MgErNi4 (F-43m): theory against experiment

Lattice constant a: expt.: 6.963 Å (powder X-ray diffraction) | calculated: DFT (PBEsol) 6.882 Å